Simulation summary

PbV2O7 (P21/c) by r2SCAN+U -> ρ_calc 3.73 g cm⁻³
Ba₇W₅O₂₁ (P3̄m1) by r2SCAN+rVV10 -> total magnetic moment per atom 0.00 Bohr magnetons per atom
Ga₇Ti₈SbO₂₈ (P1) by HSE06 -> calculated energy gap 3.75 eV
WMoB2 (I41md), (105) surface by LDA -> surface energy σ 3.42 J m-2
K₃TaO₄ (Pmn2₁) by r2SCAN -> incompressibility 32 GPa
HfZr₂CTe (Cmcm) by r2SCAN -> mean surface energy of the equilibrium morphology 1.27 J m-2, proportion of the equilibrium particle surface occupied by the dominant facet type 31 %, flatness of the Wulff construction 1.57, particle elongation (Gibbs–Wulff construction) 1.26, Wadell sphericity of the Wulff polyhedron 0.88, nanoparticle formation energy (size 5 nm) -0.669 eV per atom
NiGeAs(100) surface (Pmn2₁), ISPIN = 1 by r2SCAN -> work function 4.73 eV
Th₃C₂Bi₂ (R3̄m) by r2SCAN+D4 -> total magnetic moment per atom 0.00 Bohr magnetons per atom
La3Pt2 (R-3) by r2SCAN -> total magnetic moment per atom 0.00 Bohr magnetons per atom
Zn3MoN4 (Pmn21) by r2SCAN+rVV10 -> formation energy from the elements -0.39 eV per atom
zincospiroffite (Zn₂Te₃O₈) by r2SCAN -> formation energy from the elements -1.30 eV per atom; vs lab value: formation enthalpy = -1722 kJ/mol (powder, 298.15 K, acid-solution calorimetry in 5 N HCl)
Au₃TaTe₄ (P4̄3m), H interstitial by the study of a defect (r2SCAN+rVV10, against HSE06's band edges) -> ΔEf of the defect at midgap under optimal growth conditions for its formation 1.10 eV